First-principles data

[r2SCAN meta-GGA] Pb6SSe3Te2 in Pmm2, In substituting for Pb (site 2 of 6), 1 in 12: a-axis lattice constant = 4.407 Å, length of lattice vector b = 6.277 Å, length of lattice vector c = 13.23 Å, average distance from the dopant site to its 6 nearest neighbors = 3.032 Å, atomic volume change ΔΩ/Ω_0 = -1.015 %
[r2SCAN meta-GGA] hexagonal Ti6FeIn2 in P-62m: a-axis lattice constant = 7.637 Å, length of lattice vector c = 3.124 Å
[r2SCAN meta-GGA] orthorhombic AgCu2PS4 in Pmn2_1: a-axis lattice constant = 7.631 Å, length of lattice vector b = 6.268 Å, length of lattice vector c = 6.176 Å; vs lab value: a = 7.632, b = 6.292, c = 6.176 Å (single crystal, 293 K, single-crystal X-ray diffraction, on the paper's own axes)
[r2SCAN meta-GGA] tetragonal Cu3Ga3SiSe8 in P-4: a-axis lattice constant = 5.611 Å, length of lattice vector c = 10.69 Å
[r2SCAN meta-GGA] In3Cu2Co2Sb3 in P3m1: a-axis lattice constant = 4.160 Å, length of lattice vector c = 12.88 Å
[DFT (PBEsol)] orthorhombic Ru3Co2NiCu2 in C222, Pt_Ru (next to 4 Co, 4 Cu and 4 Ru), 1 in 12 (remark: doubtful): a-axis lattice constant = 5.089 Å, length of lattice vector b = 7.292 Å, length of lattice vector c = 5.095 Å, average distance from the dopant site to its 12 nearest neighbors = 2.584 Å, atomic volume change ΔΩ/Ω_0 = 0.473 %
[DFT (PBEsol)] rhombohedral Fe3GaAl in R-3m: a-axis lattice constant = 4.947 Å, length of lattice vector c = 18.29 Å
[r2SCAN meta-GGA] cubic Ti6PdAu in Pm-3, Li_Pd, 1 in 4: a-axis lattice constant = 5.073 Å, average distance from the dopant site to its 12 nearest neighbors = 2.878 Å, atomic volume change ΔΩ/Ω_0 = 0.603 %
[r2SCAN meta-GGA] cubic PtAg3 in Pm-3m, Sc_Ag, 1 in 24: a-axis lattice constant = 4.057 Å, average distance from the dopant site to its 12 nearest neighbors = 2.861 Å, atomic volume change ΔΩ/Ω_0 = 0.360 %
[r2SCAN meta-GGA] La2Ag3GaAl4 in P-4m2, Pb substituting for Ga, 1 in 4: a-axis lattice constant = 4.436 Å, length of lattice vector c = 10.86 Å, average distance from the dopant site to its 4 nearest neighbors = 2.804 Å, atomic volume change ΔΩ/Ω_0 = 1.237 %
[r2SCAN meta-GGA] SrYGa4 in I-4m2, Ba substituting for Sr, 1 in 5: a-axis lattice constant = 4.282 Å, length of lattice vector c = 15.09 Å, average distance from the dopant site to its 12 nearest neighbors = 3.356 Å, atomic volume change ΔΩ/Ω_0 = 1.289 %
[r2SCAN meta-GGA] monoclinic MgCd2Zn2O5 in Cm: a-axis lattice constant = 11.11 Å, length of lattice vector b = 3.337 Å, length of lattice vector c = 8.291 Å
[r2SCAN meta-GGA] hexagonal Ta2NbVN4 in P-6m2, Mo_V, 1 in 4: a-axis lattice constant = 2.909 Å, length of lattice vector c = 11.32 Å, average distance from the dopant site to its 6 nearest neighbors = 2.157 Å, atomic volume change ΔΩ/Ω_0 = 0.792 %
[r2SCAN meta-GGA] cubic NaPt3O4 in Pm-3n: a-axis lattice constant = 5.700 Å; vs lab value: a = 5.689 Å (diffraction)
[r2SCAN meta-GGA] tetragonal BaCuN in P4_2/mmc, Zn_Cu, 1 in 8: a-axis lattice constant = 3.779 Å, length of lattice vector c = 8.260 Å, average distance from the dopant site to its 2 nearest neighbors = 1.870 Å, atomic volume change ΔΩ/Ω_0 = 0.884 %
[r2SCAN meta-GGA] A15 V3Au in Pm-3n, Mo_Au, 1 in 8: a-axis lattice constant = 4.837 Å, average distance from the dopant site to its 12 nearest neighbors = 2.664 Å, atomic volume change ΔΩ/Ω_0 = -0.171 %
[HSE06 hybrid DFT] Cd2Zn4S5Te in P3: a-axis lattice constant = 6.979 Å, length of lattice vector c = 6.558 Å, mass per unit volume = 4.648 g/cc, average nearest-neighbor distance ⟨d_NN⟩ = 2.411 Å, average distance d_avg from Zn to the 4 nearest atoms = 2.418 Å
[r2SCAN meta-GGA] monoclinic YSc2InN4 in C2/m, Ti_Y, 1 in 4: a-axis lattice constant = 10.30 Å, length of lattice vector b = 4.604 Å, length of lattice vector c = 9.188 Å, average distance from the dopant site to its 6 nearest neighbors = 2.184 Å, atomic volume change ΔΩ/Ω_0 = -2.957 %
[r2SCAN meta-GGA] Sn2Si7C in R3m: a-axis lattice constant = 3.866 Å, length of lattice vector c = 47.79 Å
[r²SCAN+D3(BJ)] monoclinic W3SnS4Se4 in Pm, P_S (site 1 of 4), 1 in 8: a-axis lattice constant = 5.985 Å, length of lattice vector b = 3.325 Å, length of lattice vector c = 12.46 Å, average distance from the dopant site to its 3 nearest neighbors = 2.415 Å, atomic volume change ΔΩ/Ω_0 = -0.229 %
[r2SCAN meta-GGA] Ru2Pt3 in R-3m: a-axis lattice constant = 2.726 Å, length of lattice vector c = 34.04 Å
[r2SCAN meta-GGA] tetragonal NaAlSi in P4/nmm: a-axis lattice constant = 4.108 Å, length of lattice vector c = 7.305 Å; vs lab value: a = 4.125, c = 7.368 Å (tetragonal anti-PbFCl type, single crystal, single-crystal X-ray diffraction)
[r2SCAN meta-GGA] hexagonal YAlCO in P6_3mc, Si_C, 1 in 8: a-axis lattice constant = 3.513 Å, length of lattice vector c = 10.38 Å, average distance from the dopant site to its 3 nearest neighbors = 2.362 Å, atomic volume change ΔΩ/Ω_0 = 3.588 %
[r2SCAN meta-GGA] CaRh6As4 in P-6m2, P substituting for As (9-fold site), 1 in 12: a-axis lattice constant = 7.206 Å, length of lattice vector c = 3.763 Å, average distance from the dopant site to its 9 nearest neighbors = 2.458 Å, atomic volume change ΔΩ/Ω_0 = -0.861 %